First-principles data

| formula | symmetry | case | functional | theoretical smallest direct gap [eV] | observed |
|---|---|---|---|---|---|
| Rb3SiTe3 | C2/m, monoclinic | on the lattice of K3SiTe3 | sX-LDA | 2.382 | - |
| SrCaSb | I4/mmm | - | r²SCAN0 | 1.510 | - |
| Cu2C2N2SeO | P3m1 | - | DFT-HSE06 | 0.809 | - |
| Hg3Cd2S5 | R3m, rhombohedral | - | rMS-RPBEl | 0.171 | - |
| SiP2O6F2 | P-3, trigonal | -0.75% biaxial strain in the (0001) plane | PBE0 | 9.538 | - |
| NaRb2Ag3BiSb | R3m, rhombohedral | - | DFT-r2SCAN | 1.448 | - |
| rhombohedral BiFeO3 | R3c | - | DFT (LDA) | 1.002 | - |
| CsRbV2N4 | F-43m, cubic | -3.6% biaxial strain in the (001) plane, other dimensions held | HSE12 | 1.687 | - |
| beta-TaNO | - | at 20 GPa | DFT-HSE06 | 3.285 | TaNO (P21/c) at ambient pressure: smallest direct gap 2.67 eV (powder, optical) |
| KInP2S7 | C2, monoclinic | at 2 GPa | DFT-r2SCAN | 2.529 | - |
| TlRbLi2TeSe | Pm, monoclinic | -1.5% biaxial strain in the (001) plane | DFT-PBEsol | 1.527 | - |
| AgC2N3 | Pnma, orthorhombic | +3% biaxial strain in the (001) plane | DFT-PBEsol | 3.569 | - |